Calculated properties

Within PET-MAD-S 1.6 (machine-learned potential), Sb2Se8I (I422) is found to have an atomic volume of 29.1 A^3/atom. ZnSe (Fm-3m) was studied in rev-vdW-DF2, where its atomic volume equals 19.3 A^3/atom. Experiment gives ZnSe (F-43m) a volume of 22.76 Å³/atom (diffraction). Within rigid-ion Morse (force field), Sc2Ti2O7 (C2/m) (ε_biax = -0.75% in the (010) plane) is found to have an atomic volume of 13.1 A^3/atom. Within PBE+U, Ni3TlO4 (I4/m) is found to have an atomic volume of 13.3 A^3/atom. Within MACE-MPA-0 (machine-learned potential), Pb3Ge2Si (P3m1) is found to have an atomic volume of 31.3 A^3/atom. RuCoPdSi6 (P3m1) was studied in DFT-PBE, where its atomic volume equals 14.7 A^3/atom. Within rigid-ion Morse (force field), BaCaZr2O6 (P4/mmm) (at 4 GPa) is found to have an atomic volume of 14.1 A^3/atom. Within PET-OMat-S (machine-learned potential), TiSiO4 (Pmma) is found to have an atomic volume of 20.8 A^3/atom. Within DFT-PBEsol, Mg3Zn5Te8 (Pm) is found to have an atomic volume of 29.9 A^3/atom. Within DFT-PBEsol, InGaNAs (P3m1) (-1% biaxial strain in the (11-20) plane) is found to have an atomic volume of 18.6 A^3/atom. Ge3Si (P-6m2) (uniaxial strain ε = +2% along [0001]) was studied in Tersoff (force field), where its atomic volume equals 22.2 A^3/atom. Ca3SiSe (P3m1) was studied in DFT (LDA), where its atomic volume equals 27.0 A^3/atom. Within DFT-PBEsol, ScAlO3 (R-3c) (at 2.5 GPa) is found to have an atomic volume of 9.3 A^3/atom. In experiments on ScAlO3 (Pnma) at ambient pressure, the volume is 9.30 Å³/atom (293 K, diffraction). Within DFT-PBEsol, LiCuO (I4/mmm) is found to have an atomic volume of 11.2 A^3/atom. In the lab, LiCuO (I4/mmm) shows a volume of 11.50 Å³/atom (diffraction). Within DFT-PBEsol, SrSn2As2 (R-3m) (ε_biax = -0.8% in the (0001) plane) is found to have an atomic volume of 26.9 A^3/atom. Experiment gives unstrained SrSn2As2 (R-3m) a volume of 27.27 Å³/atom (diffraction). B4N3Sb (P-6m2) was studied in PBE+D3(BJ), where its atomic volume equals 12.8 A^3/atom. Within DFT-PBE, Cu2HgSnS4 (Pmn21) is found to have an atomic volume of 22.0 A^3/atom. Within MACE-MPA-0 (machine-learned potential), Ti3Nb2C2N3 (Imm2) is found to have an atomic volume of 10.3 A^3/atom. Within revPBE+D3(BJ), Mg2ZnO3 (P-3m1) (+2% uniaxial strain along [0001]) is found to have an atomic volume of 9.6 A^3/atom. Pd2PtCo3O6 (C2/m) (-0.75% biaxial strain in the (010) plane) was studied in DFT-PBEsol, where its atomic volume equals 10.0 A^3/atom. Ag2Se (Pn-3m) (at 1 GPa) was studied in PBEsol+D3(BJ), where its atomic volume equals 27.6 A^3/atom. Experimentally, Ag2Se (P212121) at ambient pressure has a volume of 19.80 Å³/atom (diffraction). La2FeMnO6 (Fm-3m) was studied in DFT (LDA), where its atomic volume equals 10.7 A^3/atom. Within DFT (r2SCAN), marcasite-type RuSb2 (ε_biax = -1% in the (001) plane) is found to have an atomic volume of 21.2 A^3/atom. Experiment gives unstrained RuSb2 (Pnnm) a volume of 21.05 Å³/atom (diffraction). Within PET-OMAD-S (machine-learned potential), LuWAs3 (R-3c) (at 4 GPa) is found to have an atomic volume of 19.7 A^3/atom. Within PBE+U, KAgCoO2 (P-1) is found to have an atomic volume of 18.4 A^3/atom. Au was studied in PET-OMat-S (machine-learned potential), where its atomic volume equals 17.9 A^3/atom. In the lab, Au (Fm-3m) shows a volume of 16.96 Å³/atom (diffraction). VNbO4 (Cmmm) was studied in DFT-PBEsol, where its atomic volume equals 10.8 A^3/atom. VRe2Sn (Ama2) was studied in DFT-PBE, where its atomic volume equals 16.1 A^3/atom. ZnAl2GeO6 (P-6m2) (at 1.5 GPa) was studied in r2SCAN+D3(BJ), where its atomic volume equals 10.1 A^3/atom. Cu3Se2 (Cmm2) (ε_biax = -2.4% in the (001) plane) was studied in DFT (r2SCAN), where its atomic volume equals 17.0 A^3/atom. When unstrained Cu3Se2 (P-421m) is measured, the volume is 17.54 Å³/atom (diffraction). L12 TaRh3 (Pm-3m) was studied in DFT-PBE, where its atomic volume equals 14.8 A^3/atom. When it is measured, the volume is 14.38 Å³/atom (diffraction). ZrTiSi2 (Pmmn) was studied in PET-OMAD-S (machine-learned potential), where its atomic volume equals 16.2 A^3/atom.